Simulation summary

When BaRhAl2 (R-3m) is calculated with r²SCAN-L, the mean atomic volume is 24.5 Å^3/atom.
We ran SCAN on cubic Sn3Ge5 (P-43m) and found that its mean atomic volume is 27.1 Å^3/atom.
We ran PBEsol+U on tetragonal Cu2HgSiSe4 (I-42m) and found that its mean atomic volume is 22.1 Å^3/atom.
We ran r²SCAN+rVV10 on orthorhombic BAl3N3P (Amm2) and found that its mean atomic volume is 11.1 Å^3/atom.
We ran HISS on tetragonal CeSnO4 (P4/mmm) (biaxially strained by -3% in the (001) plane) and found that its mean atomic volume is 11.3 Å^3/atom.
We ran DFT-LDA on tetragonal HfSnTe4 (I-4) and found that its mean atomic volume is 34.5 Å^3/atom.
When orthorhombic NbWMoC3 (Amm2) is calculated with MS-B86bl, the mean atomic volume is 10.7 Å^3/atom.
When AuInTe2 (P1) is calculated with r²SCAN+SOC, the mean atomic volume is 32.5 Å^3/atom.
When rhombohedral Sn2Ge2SSe3 (R3m) (+0.75% axial strain in the [11-20] direction) is calculated with r2SCAN meta-GGA, the mean atomic volume is 25.3 Å^3/atom.
We ran r2SCAN meta-GGA on MgZrIrIn (F-43m) (-1.5% biaxial strain in the (001) plane) and found that its mean atomic volume is 17.8 Å^3/atom.
We ran DFT (PBEsol) on trigonal GeSi2 (P-3m1) (biaxially strained by -3% in the (0001) plane) and found that its mean atomic volume is 19.9 Å^3/atom.
Experimentally, CdIn2O4 (Fd-3m) has a volume of 13.75 Å³/atom (diffraction). When tetragonal cadmium indium oxide (CdIn2O4) (P-42m) is calculated with DFT (PBEsol), the mean atomic volume is 17.3 Å^3/atom.
We ran DFT (PBEsol) on tetragonal PdPtAgGa (I4/mmm) and found that its mean atomic volume is 15.0 Å^3/atom.
We ran r2SCAN meta-GGA on ScInN2 (Pmmn) (-2% uniaxial strain along [001]) and found that its mean atomic volume is 12.0 Å^3/atom.
When monoclinic KICl (Cm) is calculated with HSE06 hybrid DFT, the mean atomic volume is 42.7 Å^3/atom.
We ran DFT-LDA on NbMo (Cmmm) and found that its mean atomic volume is 15.9 Å^3/atom.